DFT-r2SCAN run on ZrSi2 in Cmcm, axes c < a < b finished: lattice constant b = 14.868 Å; vs measured: a = 3.72, b = 14.76, c = 3.67 Å (diffraction, on the paper's own axes)